Computed values

Q: What does r2SCAN+rVV10 give for rhombohedral AlInP2 (No. 160) (remark: doubtful: it includes the strain energy of another functional's geometry)?
A: The enthalpy of formation is -0.51 eV atom⁻¹.

Q: What does r2SCAN give for the hexagonal CFO3RbSr(11-20) surface (No. 187) (7.9 Å film)?
A: The ionization potential (IP) is 5.49 eV.

As measured, GeSe (Pnma) has a band gap of 1.26 eV (nanostructure, 4 layers, diffuse reflectance).
Task: estimate the HSE06@PBE result for a two-dimensional (2D) nanosheet of alpha-germanium monoselenide (No. 62) (3 layers).
Answer: calculated Eg 1.40 eV

Q: What does PET-OMAD-S (machine-learned potential) give for monoclinic AlN4Sc3 (No. 13)?
A: The cell volume per atom is 10.5 Å³/atom.

Q: What does PBE give for monoclinic Ge2MoSi4W2 (No. 5) (remark: without LO-TO splitting)?
A: The top zone-centre optical mode is 390 1/cm.

In experiments on GaTe0.5Se0.5 (alloy, monoclinic, C2/m), the band gap is 1.8 eV (nanostructure, photoluminescence).
Task: estimate the HSE06@PBE result for a two-dimensional (2D) nanosheet of monoclinic Ga2SeTe (No. 8) (2 layers).
Answer: calculated Eg 1.91 eV

Q: What does PBEsol give for the trigonal CuMgSb2Sr(11-20) surface (No. 156) (4.4 Å film)?
A: The N(E) within ~0.2 eV of EF is 0.490 states/eV per atom.

Q: What does PBE give for the rhombohedral Al4As3Sb(11-20) surface (No. 160) (10.4 Å film)?
A: The E_surf is 0.60 J m-2.

Q: What does LDA give for Hg substituting for Ga (next to 3 As and 1 Sb) in In2GaSbAs2 (P3m1) (1 in 6) (remark: doubtful: it includes the strain energy of another functional's geometry)?
A: The substitution energy is 0.54 eV.

Q: What does GFN1-xTB (tight binding) give for orthorhombic MoS4Zr (No. 51) (remark: doubtful: it relaxed to a cell whose proportions differ from the given one's by over 8%)?
A: The N(E) within ~0.4 eV of EF is 0.590 states/eV per atom.

Task: estimate the PBE result for a neutral cadmium vacancy (V_Cd) in monteponite (cadmium(II) oxide) (32-atom cell, O-rich).
Answer: ΔEf 1.65 eV

Q: What does PBEsol give for the tetragonal PtRh(1 1 0) surface (No. 123) (11.6 Å film)?
A: The E_surf is 2.52 J m-2.

Task: estimate the PBE result for Mg3Zn2CdS3Se3 (Cm).
Answer: maximum zone-centre phonon frequency ω_max of the modelled cell 331.4 1/cm, mixing enthalpy with respect to R3m MgZnSSe and R3m MgCdSSe -3.662 meV/atom and hole effective mass mh* harmonically averaged over directions 0.441 m_e

Q: What does rSCAN give for a two-dimensional (2D) nanosheet of monoclinic Hf2S6Ti (No. 12) (2 layers)?
A: The hole effective mass mh* harmonically averaged over directions is 0.241 m_e.

Q: What does LDA give for neutral interstitial hydrogen (H_i) in triclinic Sb4SeTe5 (No. 2) (30-atom cell)?
A: The calculated HOMO-LUMO gap is 0.000 eV.

Q: What does MACE-MPA-0 (machine-learned potential) give for the (001) surface of NbPt2 (Immm) (12.7 Å film)?
A: The E_surf is 2.01 J m-2.

Q: What does LDA give for antimony replacing germanium (Sb_Ge) in rhombohedral GeSi7 (No. 146) (1 in 4) (remark: doubtful: it includes the strain energy of another functional's geometry)?
A: The substitution energy is 0.57 eV.

Q: What does PBEsol give for the (11-20) surface of CoNiGe2Si2 (R-3m) (5.8 Å film)?
A: The N(E) within ~0.2 eV of EF is 0.637 states/eV per atom.

Q: What does PBE give for the (11-20) surface of hexagonal MnNiGe (P63/mmc) (4.1 Å film)?
A: The E_surf is 1.37 J m-2.

Q: What does PBE give for the monoclinic PdPt5Si3(1 0 0) surface (No. 5) (6.1 Å film)?
A: The E_surf is 1.30 J m-2.

Q: What does WC give for tetragonal Ba2CoNiO5 (No. 123)?
A: The cell volume per atom is 13.1 Å³/atom.

Task: estimate the PBE result for the (10-10) surface of MnZnTe2 (P-3m1) (7.1 Å film).
Answer: net spin moment 1.20 μ_B/atom

Task: estimate the HSE06 result for a two-dimensional (2D) nanosheet of monoclinic S4SnZr (No. 10) (2 layers).
Answer: electron affinity 6.15 eV

Task: estimate the PBE result for the (10-10) surface of PdAuSn2 (P-3m1) (11.0 Å film).
Answer: avg. NN distance rNN 2.764 Å, geometric slab thickness excluding atomic radii 9.515 Å and shortest interatomic distance d_min 2.730 Å